At the GW (G0W0@HSE06) level, Cs₃Al₂GaBi₃H₃ [R3] shows a theoretical E_gap of 1.09 eV.
According to PBEsol, sulfur-site chlorine (ClS) (next to 3 Cu and 1 Ge) in Cu₂GeS₃ [Imm2] (1 out of 15) has a mean density of states in a window of roughly ±0.4 eV centred on EF of 0.199 states/eV per atom.
According to B3LYP, tantalum-site copper (CuTa) in Ca₂Ta₂O₇ [Fd-3m] (1 out of 8) has a theoretical energy separation between the highest filled and lowest empty states of 0.203 eV.
At the MS-B86bl level, B substituting for C in Cs2MgFeC6N6 [Fm-3m] (1 in 12) shows a total spin magnetic moment of the cell of 1 Bohr magnetons and a largest on-site spin moment of 0.877 Bohr magnetons.
According to r2SCAN, a neutral C vacancy in Zr3CN [R3m] (35-atom cell, from the pure elements) has a formation energy E_f of 2.66 eV.
According to r2SCAN+D3(BJ)-ATM, a neutral oxygen vacancy (VO) in SrLa₂AlO [P4/mmm] (supercell of 30 atoms) has a mean density of states in a window of roughly ±0.4 eV centred on EF of 0.584 states/eV per atom.
According to HSE06, a (001) film of HfAg (about 13 Å thick) has a work function of 4.36 eV.
At the r2SCAN level, the (010) surface of Hg2Zn3Te5 [Cm] (6.6 Å film) shows a conduction band minimum below the vacuum level of 3.73 eV.
According to PBEsol, a (110) film of RhCu4Al5 (about 9 Å thick ({310} on the underlying cubic axes), with Ni for the outermost Cu) has a work function of 4.37 eV.
According to HSE06, the RuSeTe(001) surface [P2₁3] (slab thickness = 12.3 Å) has an average nearest-neighbor distance of 2.500 Å, a z_max − z_min of the slab's atomic positions of 10.79 Å and a closest atom–atom distance of 2.378 Å.
At the r2SCAN level, Cs₄K₄Te₃Se [I4mm] shows a D_calc of 3.461 g cm⁻³, an average nearest-neighbor distance of 3.499 Å, a lattice parameter along the a axis of 7.819 Å, a unit-cell edge length c of 18.05 Å, a mean Se–neighbor distance (9 nearest neighbors) of 3.702 Å and a mean Te–neighbor distance (9 nearest neighbors) of 3.781 Å.
At the HSE06 level, the (010) surface of Cd2HgSeTe2 [Cm] (4.5 Å film) shows an ionization potential of 5.84 eV.
At the r2SCAN level, a neutral selenium interstitial (Seᵢ) in Pb₄SSe₃ [P4/mmm] (supercell of 32 atoms) shows a largest displacement of a host atom of 1.147 Å.
At the LDA level, a neutral Si interstitial in SnSi6 [C2/m] (42-atom cell, Sn-rich) (remark: doubtful: it includes the strain energy of another functional's geometry) shows a formation energy E_f of 2.76 eV.
At the r2SCAN level, a neutral oxygen interstitial (Oᵢ) in NaGaGeO₄ [I-4] (35-atom cell, μi = μi(pure element)) shows a formation energy E_f of 1.61 eV.
At the r2SCAN level, SrRh₂B₂ [Fddd] shows a lattice parameter along the a axis of 6.033 Å, a b of 9.396 Å and a unit-cell edge length c of 10.64 Å. Measurements on SrRh2B2 (Fddd) find a = 10.672 Å (on the paper's own axes).
At the r2SCAN+SOC level, BaAs₂Te₂Se₆ [P-1] shows a theoretical E_gap of 0.81 eV.
According to PBEsol, Ba₂BiNbO₆ [C2/c] has a lattice parameter along the a axis of 8.461 Å, a b of 8.645 Å and a unit-cell edge length c of 8.462 Å.
According to MS0, a (110) film of CaLaS2 (about 12 Å thick ({100} on the underlying cubic axes), with Pb for the outermost Ca) has a mean density of states in a window of roughly ±0.2 eV centred on EF of 0.455 states/eV per atom.
According to r2SCAN+D3(BJ), a nanosheet of Sn₄PtS₅Se₅ [Cm] (2-layer) has a harmonic average of the effective mass of holes over crystal directions of 0.448 m_e.
At the r2SCAN level, Mg5Zn3O8 [P3m1] shows a lattice parameter along the a axis of 3.470 Å and a unit-cell edge length c of 17.02 Å.
According to PET-MAD-S 1.6 (machine-learned potential), ScCu₃Ag₂ [R3m] has a mean atomic volume of 15.1 A^3/atom.
At the HSE06 level, a neutral Ir interstitial in Ir3RhSi4 [Pm] (32-atom cell) (remark: doubtful: a label or description may not fit the structure that was computed) shows a mean density of states in a window of roughly ±0.4 eV centred on EF of 0.233 states/eV per atom.
According to HSE06, the CaYO₂Cl(010) surface [C2/m] (slab thickness = 5.9 Å) has a theoretical smallest valence-to-conduction band gap at the same k-point of 4.696 eV.
At the PBEsol level, indium-site aluminum (AlIn) in double perovskite Ca₂OsInO₆ (1 out of 4) (remark: not the ground state) shows a theoretical energy separation between the highest filled and lowest empty states of 0.000 eV.
According to OFR2, scandium-site tungsten (WSc) (5-fold site) in Sc₈Ru₂Al [Cm] (1 out of 24) (remark: doubtful: it includes the strain energy of another functional's geometry) has an energy of substitution of 1.86 eV.
At the PBEsol level, neutral carbon at an interstitial site (Cᵢ) in Fe₃Co₂Ni₇ [Amm2] (supercell of 24 atoms) shows a largest displacement of a host atom of 0.101 Å.
According to LDA, Cr2Ag2SbS6 [C2/m] (remark: doubtful: the gap is so narrow that the bands may be inverted) has a conduction-band effective mass of 0.38 m_e.
At the HISS+SOC level, the InGa₃P₃Sb(11-20) surface [P3m1] (slab thickness = 6.0 Å) shows an ionization potential of 5.75 eV.
At the HISS level, the InAl₂C(10-10) surface [P6₃/mmc] (slab thickness = 8.1 Å) (remark: doubtful: it includes the strain energy of another functional's geometry) shows an E_surf of 1.01 J m⁻².
At the HSE06 level, the Ba₂CuP₂O₈(001) surface [C2/m] (slab thickness = 19.8 Å) (remark: not the ground state) shows a magnetic moment of 0.08 μ_B/atom.
According to PBEsol, the YSc₂In₂N₅(110) surface [I4/mmm] (slab thickness = 4.6 Å) has a conduction band minimum below the vacuum level of 3.61 eV.